DFT results

wurtzite cadmium selenide, (11-20) slab, film 10.8 angstroms in thickness; HSE06@PBE; IP: 6.32 eV; vs lab value: CdSe (P63mc): ionisation energy = 6.62 eV (photoemission)